Computed values

Compound & Space group & Case & Method & Remark & Result & measured \\
\hline
Ru2IrNi2Al5 & P4mm & -3% uniaxial strain along [100] & SCAN & - & density of electronic states g(E) within roughly 0.2 eV on either side of the Fermi level 0.398 states/eV per atom & - \\
RbLiBr$_{2}$ & Immm & - & r2SCAN+D3(BJ)-ATM & - & computed bandgap 4.95 eV & - \\
Cu$_{2}$InGaTe$_{4}$ & I$\bar{4}$2m & +0.5% biaxial strain in the (001) plane & DFT (LDA) & - & strain energy per atom 0.277 meV atom⁻¹; average in-plane stress (tensile positive) 0.309 GPa & - \\
CsLaTe$_{2}$ & R3m & - & DFT-PBEsol & doubtful & m$_{h}$* (harmonic average over directions) 0.576 m0 & - \\
TaZr$_{3}$CN$_{3}$ & Pmm2 & - & DFT-r2SCAN & - & volume per atom 11.9 Å³/atom & - \\
hcp Pb & P6$_{3}$/mmc & started as C2/m & MEAM (force field) & - & volume per atom 30.3 Å³/atom & volume 29.31 Å³/atom (diffraction) \\
CaZn$_{7}$S$_{5}$Se$_{3}$ & P3m1 & - & DSH & - & computed bandgap 2.95 eV & - \\
NbSnPtS6 & P3m1 & - & rVV10 & - & volume per atom 21.0 Å³/atom & - \\
V$_{2}$TaSi$_{2}$ & P4/mbm & - & rSCAN & - & formation energy -0.52 eV atom⁻¹ & - \\
AlBP$_{2}$ & R3m & at 6 GPa & PBE0 & - & computed bandgap 1.77 eV & - \\
CaO$_{2}$ & Immm & at 10 GPa & DFT-r2SCAN & - & volume per atom 11.8 Å³/atom & - \\
YInS$_{3}$ & Cmc2$_{1}$ & - & PET-OMat-S+D3(BJ) (machine-learned potential) & - & frequency of the lowest Γ-point optical mode (negative values denote imaginary frequencies) 25.90 1/cm & - \\
Ti2IrAg & P4/mmm & - & DFT-r2SCAN & - & volume per atom 15.8 Å³/atom & - \\
Cd$_{3}$Zn$_{3}$O$_{2}$Te$_{4}$ & Cm & - & MACE-MPA-0 (machine-learned potential) & - & bulk modulus 31 GPa & - \\
TaSi$_{5}$Mo$_{2}$Ru$_{4}$ & I4/mmm & - & rMS-RPBEl & - & volume per atom 13.5 Å³/atom & - \\
Ge$_{3}$Se$_{4}$O$_{2}$ & P1 & -2.4% biaxial strain in the (010) plane & evGW0@PBEsol & - & computed bandgap 2.53 eV & - \\
Ca$_{6}$AgAuAl$_{4}$ & I4/mmm & - & DFT-r2SCAN & without LO-TO splitting & highest optical phonon frequency at Γ 236 1/cm & - \\
YAsO3 & R3m & - & DFT (LDA) & without LO-TO splitting & highest optical phonon frequency at Γ 745 1/cm & - \\
HfRu2Sb & P4/mmm & - & DFT-PBEsol & - & volume per atom 16.4 Å³/atom & - \\
epsilon-InSe & - & -1.2% biaxial strain in the (0001) plane & rev-vdW-DF2 & without LO-TO splitting & highest optical phonon frequency at Γ 223 1/cm & unstrained InSe (P-6m2): highest zone-centre phonon 226 cm⁻¹ (Raman scattering) \\
CdB$_{2}$SiO$_{6}$ & R$\bar{3}$ & - & MACE-MPA-0 (machine-learned potential) & without LO-TO splitting & highest optical phonon frequency at Γ 1202 1/cm & - \\
CsCuS & Cmcm & +1.2% uniaxial strain along [010] & DFT-r2SCAN & - & ε$_{s}$ 7.2 & - \\
BaRu$_{2}$Sn$_{2}$ & I4/mmm & - & DFT-PBEsol & - & bulk modulus 76 GPa & - \\
MoP$_{2}$ & C2/m & - & SCAN & - & density of electronic states g(E) within roughly 0.2 eV on either side of the Fermi level 0.214 states/eV per atom & - \\